Calculated properties

NaLiGa2Te4 (I-4) was studied in HSE06, where its theoretical energy band gap equals 2.46 eV.
Within DD-r2SCANH with spin-orbit coupling, Te<sub>6</sub>ICl<sub>2</sub> (C2/m) is found to have a theoretical energy band gap of 1.37 eV.
Sn<sub>2</sub>SeBr<sub>2</sub> (R-3m) was studied in HSE06, where its theoretical energy band gap equals 1.21 eV.
hafnon (hafnium silicate) was studied in HSE06, where its theoretical energy band gap equals 7.27 eV. In experiments on HfSiO4 (amorphous), the band gap is 6.0 eV.
Within HSE06, As2TeSe2 (Cm) is found to have a theoretical energy band gap of 0.89 eV. In experiments on As2TeSe2 (amorphous), the optical gap is 1.01 eV (optical absorption edge).
cerium oxychloride (CeOCl) (P4/nmm) was studied in r2SCAN+U, where its theoretical energy band gap equals 1.29 eV. In the lab, it shows a band gap of 3.05 eV (optical).
MnCo<sub>4</sub>Al (Cmmm) was studied in r2SCAN, where its theoretical energy band gap equals 0.00 eV.
Cs<sub>2</sub>AgAuC<sub>4</sub> (I4/mmm) was studied in HSE06, where its theoretical energy band gap equals 3.18 eV.
Within HSE06, CsK<sub>2</sub>As<sub>7</sub> (Cc) is found to have a theoretical energy band gap of 2.28 eV.
Within HSE06, CsHClF (Ima2) is found to have a theoretical energy band gap of 6.49 eV.
Within r2SCAN+rVV10, Na<sub>3</sub>CrO<sub>4</sub> (I-42m) is found to have a theoretical energy band gap of 0.19 eV.
RbInH<sub>2</sub> (Pmma) was studied in GW (G₀W₀@r2SCAN), where its theoretical energy band gap equals 1.78 eV.
chalcopyrite ZnSiP2 (I-42d) was studied in r2SCAN+rVV10, where its theoretical energy band gap equals 1.49 eV. Experiment gives it a band gap of 2.15 eV (chalcopyrite, single crystal, 77 K, pseudodirect, lowest of three valence bands, polarized optical absorption).
alpha-LiMgP was studied in an optimally tuned hybrid, where its theoretical energy band gap equals 2.56 eV. When LiMgP (F-43m) is measured, the band gap is 2.3 eV (cubic MgAgAs type (C1b, half-Heusler), powder, 300 K, UV-Vis diffuse reflectance).
Within HSE06, TlInF<sub>4</sub> (P4/mmm) is found to have a theoretical energy band gap of 5.44 eV.
Within HSE06, silver orthovanadate (Ag<sub>3</sub>VO<sub>4</sub>) (R3m) is found to have a theoretical energy band gap of 1.96 eV.
wurtz-kesterite CZTS was studied in r2SCAN+rVV10, where its theoretical energy band gap equals 0.52 eV.
Within HSE06, HgBrF (P4/nmm) is found to have a theoretical energy band gap of 1.55 eV.
bismuth manganite (BiMnO<sub>3</sub>) (Cc) was studied in r2SCAN+U, where its theoretical energy band gap equals 0.00 eV. Experimentally, BiMnO3 (monoclinic distorted perovskite, C2/c) has a band gap of 0.9 eV (powder, soft X-ray emission and absorption).
Within DD-r2SCANH with spin-orbit coupling, RbLuMgF<sub>6</sub> (F-43m) is found to have a theoretical energy band gap of 13.17 eV.
Ra<sub>2</sub>LaBiO<sub>6</sub> (C2/m) was studied in HSE06, where its theoretical energy band gap equals 3.52 eV.
LiBaYAs<sub>2</sub> (I-4m2) was studied in HSEsol, where its theoretical energy band gap equals 1.07 eV.
Within HSE06 with spin-orbit coupling, Lu4TaNb3O16 (P2) is found to have a theoretical energy band gap of 5.20 eV.
Within HSE06, N2S3Cl2 (P1) is found to have a theoretical energy band gap of 2.23 eV.
LiFePdF6 (P-31c) was studied in r2SCAN, where its theoretical energy band gap equals 1.97 eV.
Within HSEsol, CsScCl<sub>3</sub> (P6<sub>3</sub>/mmc) is found to have a theoretical energy band gap of 1.05 eV.
Within HSE06, lead hafnate (PbHfO<sub>3</sub>) (Pnma) is found to have a theoretical energy band gap of 3.20 eV. Experiment gives PbHfO3 (perovskite, Pbam) a band gap of 3.4 eV (optical measurement).
Within HSE06, KAcTi2O6 (R3m) is found to have a theoretical energy band gap of 3.44 eV.
SrCuAl2 (Cmcm) was studied in r2SCAN, where its theoretical energy band gap equals 0.00 eV.
LiMn<sub>3</sub>O<sub>6</sub> (P1) was studied in r2SCAN+U, where its theoretical energy band gap equals 0.73 eV.
Within PBE, Mn<sub>3</sub>Fe (P6<sub>3</sub>/mmc) (nonmagnetic calculation) is found to have a theoretical energy band gap of 0.00 eV.
Within r2SCAN+rVV10, Cs<sub>4</sub>FeO<sub>3</sub> (P-1) is found to have a theoretical energy band gap of 1.56 eV.